crystal; symmetry; case; experiment; method; remark; result
K₃SeO₄F; No. 140; +0.75% shear strain between [100] and [001]; -; DFT-r2SCAN; -; CBM effective mass 0.67 m0
Pb₄PtSe₂Te₃; No. 107; -; -; r2SCAN+rVV10; -; heat of formation -0.37 eV per atom
A15 Zr3Au; Pm-3n; -2% biaxial strain in the (110) plane; unstrained Zr3Au (Pm-3n): band gap = 0 eV (a metal, no gap); DFT-r2SCAN; -; computed bandgap energy 0.00 eV
MgCd₂Zn₂O₅; No. 8; -; -; DFT-r2SCAN; -; computed bandgap energy 0.86 eV
CaClI; No. 12; -; -; vdW-DF2; doubtful; harmonic mean of the directional hole effective masses 1.369 m0
Zr₄Au₄AlGa₃; No. 215; -; -; DFT-PBEsol; -; median ħω of optical transitions 2.410 eV
C₁₄H₈S₂; No. 14; -; -; DD-RSH-CAM; -; computed bandgap energy 4.56 eV
Co₂Pt; No. 164; +2% biaxial strain in the (0001) plane; -; r2SCAN-L; -; volume per atom 13.1 A^3/atom